Simulation summary

crystal	space group	system	functional	mean atomic volume [Å³/atom]	experiment
RuCo2Ni2Si10	R3m	-3% uniaxial strain along [1-100]	PET-OMat-S (machine-learned potential)	13.3	-
AlB2-type HfB2	P6/mmm	+3% uniaxial strain along [0001]	PET-OMat-S (machine-learned potential)	10.1	unstrained HfB2 (P6/mmm): volume 9.90 Å³/atom (diffraction)
PdCo	P-6m2	+0.75% uniaxial strain along [0001]	EAM (force field)	13.2	-
Bi2Pb4PN	Amm2	-	DFT (PBEsol)	26.7	-